Computed values

compound, symmetry, theory, remark, formation enthalpy [eV/atom], observed
Ga2PCl, P-6m2, DFT (PBE), doubtful: it includes the strain energy of another functional's geometry, -0.3, -
NiCo7Si8, R3, PET-OMat-S (machine-learned potential), -, -0.6, -
TiZr3O8, Pmm2, SevenNet-0 (machine-learned potential), -, -3.2, -
PtFe, Pm-3m, PW91, not the ground state; doubtful: it includes the strain energy of another functional's geometry, 0.0, PtFe (P4/mmm): formation enthalpy -45.9 kJ/mol (give or take 0.02)
In2Sc5N7, R-3m, DFT (PBE), -, -1.3, -
BiMnTe3, C2/m, rev-vdW-DF2, -, -0.1, -
Cd2Hg2S3Se, P3m1, DFT (PBE), doubtful, -0.4, -
GeSi2, Imm2, DFT (PBE), -, 0.0, -
ZrSrO3, Cmcm, r2SCAN meta-GGA, doubtful: it includes the strain energy of another functional's geometry, -3.6, "ZrSrO3 (orthorhombic perovskite, Pnma): formation enthalpy -1768 kJ/mol (powder, 298.15 K, emf third-law analysis combined with binary oxide data)"
MoWGeSi3, Amm2, r2SCAN meta-GGA, -, -0.3, -
Ca2PbF6, P-3m1, DFT (PBE), -, -3.4, -
GeAs2S2Te2, I-4m2, r2SCAN meta-GGA, doubtful: it includes the strain energy of another functional's geometry, 0.2, -
wurtzite LiF, P63mc, SevenNet-0 (machine-learned potential), -, -2.9, "LiF (Fm-3m): formation enthalpy -147.45 kcal/mol (single crystal, 298.15 K)"
WZrAg2O6, R-3, DFT (PBEsol), -, -1.9, -
Ti3Cr3Al2C4, P3m1, PET-OMat-S (machine-learned potential), -, -0.5, -
3R-MoTe2, -, LAK, doubtful: it includes the strain energy of another functional's geometry, -0.2, "MoTe2 (P21/m): formation enthalpy -84 kJ/mol (powder, 298.15 K, quoted from O'Hare and Hope)"
Al2InP2N, P3m1, DFT (PBE), -, -0.3, -
ScTaS2, P-6m2, DFT (PBE), -, -1.0, -
MoHfN2, P-6m2, DFT (PBEsol), -, -1.1, -
InPO4, Pnma, DFT-LDA, doubtful: it includes the strain energy of another functional's geometry, -2.3, -
Sc3InAl2N6, Amm2, PET-MAD-S 1.6 (machine-learned potential), -, -1.5, -
SnCdSi2O7, C2, DFT (PBE), -, -2.1, -
Mg2Na2CS, P4mm, PET-MAD-S 1.6 (machine-learned potential), -, -0.4, -
GeSb2Se2Te2, I-4m2, r2SCAN meta-GGA, -, 0.0, -